First-principles data

According to DFT-r2SCAN, tetragonal Rh$_3$TaTi$_4$ [P4/mmm, no. 123] (remark: without LO-TO splitting) has a top optical phonon of 288 cm⁻¹.
According to DFT-r2SCAN, tetragonal Al$_3$MnRh$_2$ [P4/mmm, no. 123] (remark: without LO-TO splitting) has a top optical phonon of 397 cm⁻¹.
According to DFT-PBEsol, tetragonal Cd$_5$S$_2$SeTe$_2$ [I$\bar{4}$m2, no. 119] (remark: without LO-TO splitting) has a top optical phonon of 256 cm⁻¹.
At the DFT-r2SCAN level, monoclinic GaInMo$_2$O$_6$ [Pm, no. 6] (remark: without LO-TO splitting) shows a top optical phonon of 678 cm⁻¹.
According to DFT-r2SCAN, Ga3NPSb [P3m1] (at 2 GPa) (remark: without LO-TO splitting) has a top optical phonon of 588 cm⁻¹.
In experiments on CuO (monoclinic tenorite, C2/c), the highest zone-centre phonon is 633.5 cm⁻¹ (powder, in situ Raman). At the DFT-PBEsol level, tetragonal copper(II) oxide [P4$_2$/mmc, no. 131] (remark: without LO-TO splitting) shows a top optical phonon of 543 cm⁻¹.
According to DFT-HSE06, hexagonal BNb$_2$P [P6$_3$/mmc, no. 194] (remark: without LO-TO splitting) has a top optical phonon of 636 cm⁻¹.
At the DFT-PBEsol level, rhombohedral Mn$_3$SiTa$_2$ [R$\bar{3}$m, no. 166] (remark: without LO-TO splitting) shows a top optical phonon of 504 cm⁻¹.